First-principles data

ordered Mg$_{0.25}$Zn$_{0.75}$O [P3m1], uniaxial ε_[0001] = -3%, ε$_⊥$ = 0 by PBEsol => calculated E$_g$ (direct) 1.186 eV [observed: Mg0.25Zn0.75O (alloy, wurtzite, P63mc): band gap 3.8 eV (film, 300 K, optical absorption)]